Computed values

- CrHfN (#129): r²SCAN R at λ = 450 nm 47 %, R at λ = 550 nm 49 %, R at λ = 633 nm 48 %, R at λ = 650 nm 47 %
- C₂₆H₂₆F₆N₈O₆Si (#2): r²SCAN r2SCAN band gap without spin-orbit coupling 2.17 eV
- chalcopyrite AgAlS₂: HSE06 calculated direct band gap 3.16 eV, calculated fundamental gap including spin–orbit effects 3.14 eV; vs measured: band gap 3.13 eV (single crystal, room-temperature gap), band gap 3.13 eV (chalcopyrite)
- FeTh2S5 (C2/c): r²SCAN slope of E_g versus pressure -4.5 meV/GPa, calculated derivative of the band gap with respect to ln V 0.40 eV, calculated hydrostatic deformation potential of the lowest direct gap (dE/d ln V) 0.34 eV, fractional change in magnetic moment per fractional change in volume 0.12, bulk modulus B 87.5 GPa